Simulation summary

At the PBE+D3(BJ) level, Al2AsP (space group P-4m2) (+1.5% uniaxial strain along [001]) (remark: without LO-TO splitting) shows a top optical phonon of 417 cm-1.
At the rigid-ion Morse (force field) level, CaZn$_{3}$O$_{4}$ (space group C2/m) (remark: without LO-TO splitting) shows a top optical phonon of 687 cm-1.
At the MACE-MPA-0 (machine-learned potential) level, Mg2TiSiO6 (space group R3) (+3% uniaxial strain along [0001], other dimensions held) (remark: without LO-TO splitting) shows a top optical phonon of 706 cm-1.
According to SevenNet-0 (machine-learned potential), Na2PO8Br (space group P3) (remark: without LO-TO splitting) has a top optical phonon of 985 cm-1.
At the DFT-PBE level, PbSnSSe (space group Pmm2) (-2.25% biaxial strain in the (001) plane) (remark: without LO-TO splitting) shows a top optical phonon of 169 cm-1.
At the DFT-PBEsol level, InGaPSb (space group Pmm2) (+1.6% biaxial strain in the (010) plane) (remark: without LO-TO splitting) shows a top optical phonon of 293 cm-1.
According to DFT-PBE, InAlN2 (space group P3m1) (remark: without LO-TO splitting) has a top optical phonon of 689 cm-1.
At the rVV10 level, MoSeTe (space group P-6m2) (+1.5% shear strain between [11-20] and [0001]) (remark: without LO-TO splitting) shows a top optical phonon of 316 cm-1.
According to PET-OMat-S (machine-learned potential), FeCoPd$_{2}$B$_{2}$ (space group Fmm2) (remark: without LO-TO splitting) has a top optical phonon of 440 cm-1.
According to SevenNet-l3i5 (machine-learned potential), Ag$_{4}$SrCS (space group P-6m2) (remark: without LO-TO splitting) has a top optical phonon of 405 cm-1.
According to r²SCAN+rVV10, Mo$_{4}$S$_{2}$Se$_{3}$Te$_{3}$ (space group P3m1) (remark: without LO-TO splitting) has a top optical phonon of 420 cm-1.
At the DFT-r2SCAN level, CaSO4 (space group F-43m) (+2% uniaxial strain along [111]) (remark: without LO-TO splitting) shows a top optical phonon of 1124 cm-1. In the lab, unstrained CaSO4 (Cmcm) shows a highest zone-centre phonon of 1160 cm⁻¹ (Raman).
At the MACE-MPA-0+D3(BJ) (machine-learned potential) level, 2H-SnS$_{2}$ (space group P-3m1) (+1.5% shear strain between [11-20] and [0001]) (remark: without LO-TO splitting) shows a top optical phonon of 320 cm-1. Measurements on unstrained SnS2 (P-3m1) find a highest zone-centre phonon of 339 cm⁻¹ (single crystal, room-temperature far-infrared reflectivity).
At the PET-OMat-S (machine-learned potential) level, Sc$_{2}$Sb$_{2}$S$_{3}$Te$_{3}$ (space group Cm) (remark: without LO-TO splitting) shows a top optical phonon of 295 cm-1.
According to rev-vdW-DF2, wurtzite CdSe (space group P63mc) (remark: without LO-TO splitting) has a top optical phonon of 178 cm-1.
At the GFN1-xTB (tight binding) level, Si$_{5}$Ge$_{3}$ (space group P-43m) (remark: without LO-TO splitting) shows a top optical phonon of 412 cm-1.
At the DFT-PBE level, AgAl (space group P-6m2) (+2.4% uniaxial strain along [0001], other dimensions held) (remark: without LO-TO splitting) shows a top optical phonon of 227 cm-1.
According to PET-OMat-S (machine-learned potential), TiN (on the lattice of HfN) (remark: without LO-TO splitting) has a top optical phonon of 305 cm-1.
According to DFT-PBEsol, BaSrZr$_{2}$O$_{6}$ (space group Fm-3m) (on the lattice of BaCaZr2O6) (remark: without LO-TO splitting) has a top optical phonon of 837 cm-1.
According to DFT-PBEsol, antiperovskite Ca$_{3}$PbO (space group Pm-3m) (remark: without LO-TO splitting) has a top optical phonon of 287 cm-1.
According to PET-OMat-S (machine-learned potential), CsPbBr$_{2}$I (space group P4/mmm) (+1.6% biaxial strain in the (100) plane) (remark: without LO-TO splitting) has a top optical phonon of 69 cm-1.
At the DFT-PBEsol level, CsCl-type RuSi (space group Pm-3m) (remark: without LO-TO splitting) shows a top optical phonon of 238 cm-1.
At the PBE+D3(BJ) level, InGaS$_{2}$ (space group R3m) (remark: without LO-TO splitting) shows a top optical phonon of 323 cm-1.
At the SevenNet-l3i5 (machine-learned potential) level, In2HfZrSi2 (space group P-3m1) (remark: without LO-TO splitting) shows a top optical phonon of 220 cm-1.